MnFeNi4Pt2 (#139); PET-OMat-S (machine-learned potential); atomic volume: 13 Å³/atom
rock-salt NaBr (Fm-3m); PBEsol; atomic volume: 26 Å³/atom; vs experimental value: volume = 26.64 Å³/atom (diffraction)
MgZn3O4 (#221); SevenNet-l3i5+D3(BJ) (machine-learned potential); atomic volume: 10 Å³/atom
Na4Br3F (#221); vdW-DF-cx; atomic volume: 25 Å³/atom